Simulation summary

DFT (PBEsol) gives ordered K0.25Rb0.75SrBi (I4mm, no. 107) (+1.2% biaxial strain in the (001) plane) (remark: without LO-TO splitting) a highest zone-center phonon frequency of 141 cm-1.

r2SCAN0 gives MgGa2Se4 (Fd-3m, no. 227) a volume of 22.5 Å³/atom.

DFT (r2SCAN) gives InAl3P3Bi (P3m1) (at 3 GPa) (remark: without LO-TO splitting) a highest zone-center phonon frequency of 455 cm-1.

DFT (r2SCAN) gives V2Sn (I4/mmm, no. 139) a bulk modulus of 160 GPa.

r2SCAN+D3(BJ)-ATM gives HgHfCl6 (R-3) (+4.5% uniaxial strain along [0001]) (remark: without LO-TO splitting) a highest zone-center phonon frequency of 338 cm-1.

BLYP gives K2MgI4 (I4/mmm, no. 139) a formation energy of -1.36 eV/atom.

r2SCAN+D3(BJ) predicts that MgY2Se4 (R-3m, no. 166) has a volume of 29.9 Å³/atom.

TM predicts that CuRh3Al4 (Pmmm, no. 47) has a density of states within about 0.2 eV of the Fermi level of 0.395 states/eV per atom.

rev-vdW-DF2 predicts that ordered PtSSe0.5Te0.5 (P3m1, no. 156) has a density of states within about 0.2 eV of the Fermi level of 0.255 states/eV per atom, a shear modulus (Hill average) of 28.04 GPa, a Young's modulus (Hill average) of 70.24 GPa, an elastic constant C11 of 157.7 GPa, an elastic constant C12 of 49.79 GPa and an elastic constant C13 of 31.89 GPa.

hybrid DFT (HSE06) predicts that Pb3SeTe2 (Immm, no. 71) has a longest distance from Se to its first shell of neighbours of 3.210 Å.

hybrid DFT (HSE06) gives Ga2Te5 (I4/m) (+1.2% shear strain between [001] and [110]) a calculated band gap of 1.64 eV. As measured, Ga2Te5 (I4/m) has a smallest direct gap of 1.36 eV (film, optical absorption corrected for scattering).

vdW-DF-C09 gives Ru2IrZn6Pd3 (Cmmm) a density of states within about 0.4 eV of the Fermi level of 0.683 states/eV per atom.